Ca2Co3O5 (space group Cmmm) by r2SCAN => volume 11.7 Å³ per atom
Cr2Rh3Pt4 (space group C2/m) by PBEsol (remark: not the ground state) => volume 13.8 Å³ per atom
Ni3W (space group Pm-3m) by r2SCAN => volume 11.8 Å³ per atom
Bi6O8ICl (space group I4/mmm) by r2SCAN => volume 18.6 Å³ per atom
FeCu2Al4 (space group R-3m) by r2SCAN => volume 13.5 Å³ per atom
Nb2Au (space group Fmmm) by HSE06 => volume 17.4 Å³ per atom
Ge5S2Se2Te (space group R3m) by PBEsol => volume 21.7 Å³ per atom
Na2SiN2 (space group C2/m) by HSE12s => volume 15.6 Å³ per atom
LaAuGa2 (space group Cmcm) by HSEsol+SOC => volume 20.2 Å³ per atom
MgPtIn (space group F-43m) by PET-OMat-S (machine-learned potential) => volume 21.7 Å³ per atom
RbMgBi (space group P4/nmm) by PBEsol => volume 35.1 Å³ per atom
YAgSe2 (space group P-421m) by HSE06 => volume 24.6 Å³ per atom
Ba3SrNb2O9 (space group P-3m1) by PBEsol => volume 15.5 Å³ per atom [experimental value: Ba3SrNb2O9 (P63/mmc): volume = 16.33 Å³/atom (diffraction)]
Lu3Se2S2 (space group P-1) by MACE-MPA-0 (machine-learned potential) => volume 24.1 Å³ per atom
HfZrTi6Pd8In4Sb4 (space group C2) by MACE-MPA-0+D3(BJ) (machine-learned potential) => volume 19.6 Å³ per atom
As2Te3 (space group C2/m) by vdW-DF3-opt1 => volume 27.7 Å³ per atom
Ni3Ge4 (space group C2/m) by PET-OMat-S (machine-learned potential) => volume 14.4 Å³ per atom
Ag3CdHg2P3S12 (space group C2) by r2SCAN => volume 24.5 Å³ per atom
Rh3Ni (space group Fmmm) by PBEsol (remark: doubtful: it relaxed to a cell whose proportions differ from the given one's by over 8%) => volume 12.8 Å³ per atom
Mn2Ni2Co (space group Cm) by MEAM (force field) => volume 11.5 Å³ per atom
Sr2Ni2SnSi3 (space group Cm) by HSE06 => volume 19.6 Å³ per atom
CoPt2Pd2 (space group I4/mmm) by PET-OMat-S (machine-learned potential) => volume 14.6 Å³ per atom
MgZnS2 (space group P3m1) by r2SCAN => volume 21.1 Å³ per atom
Zr3S2 (space group Fmmm) by PET-MAD-S 1.6 (machine-learned potential) => volume 19.6 Å³ per atom
Ru3CoAl4 (space group I4/mmm) by r2SCAN => volume 12.8 Å³ per atom
Cu2Ag3 (space group C2/m) by PBEsol => volume 14.6 Å³ per atom
SrCa2Au (space group P4mm) by PBEsol => volume 33.4 Å³ per atom
Mg6ZnHg3S2Te8 (space group Cm) by PET-MAD-S 1.6+D3(BJ) (machine-learned potential) => volume 31.1 Å³ per atom
Fe13In3 (space group Amm2) by PET-OMat-S (machine-learned potential) => volume 13.4 Å³ per atom
La6PS5 (space group C2/m) by r2SCAN => volume 25.9 Å³ per atom
Bi2Se2Te (space group Immm) by CHGNet 0.3.0 (machine-learned potential) => volume 35.1 Å³ per atom [experimental value: Bi2Se2Te (R-3m): volume = 29.43 Å³/atom (diffraction)]
BaSi2 (space group Cmmm) by SOGGA => volume 23.8 Å³ per atom [experimental value: BaSi2 (P-3m1): volume = 25.20 Å³/atom (diffraction)]